{"compound": "Sr2PdZnSb2", "space_group": "#187", "method": "r2SCAN+rVV10", "formation energy [eV atom⁻¹]": -0.9}
{"compound": "ZnWN2", "space_group": "#160", "method": "r2SCAN+rVV10", "electron DOS mass [m0]": 1.80, "electron effective mass in the lightest direction [m0]": 0.28, "m*e along the heaviest axis [m0]": 0.72, "interband spacing to the next-higher band at the electron band edge [eV]": 2.22, "hole density-of-states effective mass [m0]": 0.52, "smallest principal effective mass of holes [m0]": 0.46}
{"compound": "CsGaSe3", "space_group": "P21/c", "method": "r2SCAN+rVV10", "D_calc [g cm⁻³]": 4.60, "energy above the convex hull of competing phases [meV atom⁻¹]": 5, "E_coh per atom [eV atom⁻¹]": 3.32}
{"compound": "bismuth tungstate", "space_group": "#42", "measured": "Bi2WO6 (Pca21): density = 9.5 g/cm³", "method": "HSE06", "theoretical Eg^dir [eV]": 3.93, "D_calc [g cm⁻³]": 9.07, "energy above the convex hull of competing phases [meV atom⁻¹]": 10}
{"compound": "IrSi2", "space_group": "#225", "method": "isotropic Eliashberg theory in PBEsol", "superconducting Tc within the isotropic approximation to Eliashberg theory [K]": 3.6}
{"compound": "SrLaOs2N4", "space_group": "#123", "method": "a learned potential, harmonic, on a structure that the potential relaxed and DFT didn't", "MLIP-predicted lowest ω_opt(Γ) (< 0 if imaginary) [cm⁻¹]": 97, "maximum phonon frequency at Γ from a machine-learned interatomic potential (no NAC) [cm⁻¹]": 735, "MLIP-predicted frequency of the softest cell-doubling mode (negative for an unstable mode) [cm⁻¹]": 52, "MLIP minimum phonon frequency ω_min (negative if imaginary, otherwise 0) [cm⁻¹]": 0, "phonon ω_max (MLIP) [cm⁻¹]": 898, "mean phonon frequency ⟨ω⟩ (MLIP) [cm⁻¹]": 339}
{"compound": "Li2HCl3", "space_group": "#166", "method": "the Bethe-Salpeter equation for an X-ray absorption spectrum (on r2SCAN's bands)", "X-ray absorption cross section at the first maximum of the lithium K edge from the Bethe–Salpeter equation [Mb]": 14.76}
{"compound": "YAu2Zn", "space_group": "#225", "method": "r2SCAN", "photon-energy span of the hyperbolic band [eV]": 0.00, "CIELAB chroma": 18, "CIE 1976 lightness (L*)": 88, "redness (a*)": -3, "yellowness (b*)": 18, "minimum principal-axis plasma energy ħω_p,min [eV]": 6.77}
{"compound": "NaAsS2", "space_group": "#9", "measured": "NaAsS2 (monoclinic, P21/c): density = 2.86 g/cm³ (directly measured density)", "method": "r2SCAN+rVV10", "D_calc [g cm⁻³]": 2.93, "energy above the convex hull of competing phases [meV atom⁻¹]": -44, "E_coh per atom [eV atom⁻¹]": 3.31}
{"compound": "vacancy-ordered double perovskite cesium tin(IV) iodide", "method": "r2SCAN+rVV10", "largest principal effective mass of holes [m0]": 1.16, "vertical energy spacing from the valence band edge to the next band below [eV]": 0.00, "minimum interband spacing to the next-higher band over near-edge electron states [eV]": 4.03, "closest approach in energy of the top valence band to the next lower band around the VBM [eV]": 0.00, "maximum electron or hole effective mass over all directions [m0]": 1.16}
{"compound": "YbNbN2", "space_group": "#166", "method": "PBEsol", "f → unoccupied band transition energy within Hubbard-I [eV]": 5.7}
{"compound": "La2ZnSb4", "space_group": "#115", "method": "PBE", "net spin moment [Bohr magnetons per atom]": 0.0}
{"compound": "KHgScS3", "space_group": "P21/m", "method": "r2SCAN+rVV10", "ε(0)": 13}
{"compound": "GeOS", "space_group": "#36", "method": "r2SCAN+rVV10", "net spin moment [Bohr magnetons per atom]": 0.0}
{"compound": "Cs2KCuO2", "space_group": "#136", "method": "r2SCAN+rVV10", "formation energy [eV atom⁻¹]": -1.2}
{"compound": "SrMgGa", "space_group": "P4/nmm", "method": "r2SCAN", "net spin moment [Bohr magnetons per atom]": 0.0}
{"compound": "Fe2Ga2S5", "space_group": "#164", "method": "r2SCAN+rVV10", "D_calc [g cm⁻³]": 4.02, "energy above the convex hull of competing phases [meV atom⁻¹]": 42, "E_coh per atom [eV atom⁻¹]": 4.13}
{"compound": "LiI3·2H2O", "space_group": "#1", "method": "r2SCAN+rVV10", "ε(0)": 8}
{"compound": "Ta7O15", "space_group": "#119", "method": "r2SCAN+rVV10, for the best-conducting or the mean polarisation", "energy ħω_pl of the lowest plasma resonance (highest-conductivity or mean polarisation) [eV]": 2.45}
{"compound": "Rb2BeSiO4", "space_group": "F-43m", "method": "PBE0", "theoretical Eg^dir [eV]": 7.19, "D_calc [g cm⁻³]": 4.19}
{"compound": "CaPt2O6", "space_group": "#162", "method": "r2SCAN", "D_calc [g cm⁻³]": 7.52, "E_coh per atom [eV atom⁻¹]": 4.53, "DOS at the Fermi level [per eV per atom]": 0.631}
{"compound": "KAsH2", "space_group": "#11", "method": "r2SCAN", "D_calc [g cm⁻³]": 2.25, "E_coh per atom [eV atom⁻¹]": 2.39}
{"compound": "KBiTi2O6", "space_group": "P4mm", "measured": "K0.5Bi0.5TiO3 (alloy, tetragonal, P4mm): density = 5.77 g/cm³ (ceramic, 298 K, X-ray density, powder XRD Rietveld)", "method": "PBEsol", "D_calc [g cm⁻³]": 5.89}
{"compound": "La(CN2)F", "space_group": "#63", "method": "PBEsol, at 300 K with vibrations", "V(300 K) from PBEsol including phonons [Å³/atom]": 13.15}
{"compound": "ScCoSi2", "space_group": "Cmcm", "method": "r2SCAN+rVV10", "current spin polarization P (majority minus minority) [%]": 0.0, "rms electron velocity at the Fermi level [10⁵ m/s]": 5.33, "ħω_p (minimum over directions) [eV]": 2.83, "resistivity × mean free path (ρλ) [10⁻¹⁶ Ω m²]": 12.2, "product of bulk resistivity and mean free path along the most favourable axis [10⁻¹⁶ Ω m²]": 8.3, "ρ0λ along the worst transport axis [10⁻¹⁶ Ω m²]": 31.8}
{"compound": "Cu4TiS4", "space_group": "#121", "method": "r2SCAN+rVV10", "minimum optical phonon frequency at q = 0 [cm⁻¹]": 77, "top of the phonon spectrum at Γ with the LO–TO correction applied [cm⁻¹]": 462, "1/ε∞ − 1/ε_0": 0.0092}
{"compound": "Hg3TeF6", "space_group": "#1", "method": "rev-vdW-DF2", "formation energy [eV atom⁻¹]": -1.5}
{"compound": "MgB8O6", "space_group": "C2/m", "method": "r2SCAN", "D_calc [g cm⁻³]": 2.67, "energy above the convex hull of competing phases [meV atom⁻¹]": 241, "E_coh per atom [eV atom⁻¹]": 6.22}
{"compound": "h-boron nitride", "space_group": "#194", "measured": "highest zone-centre phonon = 1367 cm⁻¹ (hexagonal, AA' stacking, infrared spectroscopy)", "method": "r2SCAN+D4", "remark": "without LO-TO splitting", "maximum zone-center phonon frequency (no LO-TO splitting) [cm⁻¹]": 1374}
{"compound": "K2PdBr6", "space_group": "Fm-3m", "method": "rev-vdW-DF2", "net spin moment [Bohr magnetons per atom]": 0.0}
{"compound": "NaCaSbTe3", "space_group": "#161", "method": "r2SCAN", "net spin moment [Bohr magnetons per atom]": 0.0}
{"compound": "Li2HgPb", "space_group": "Fm-3m", "method": "linear response in PBEsol", "electron-phonon coupling strength": 0.81}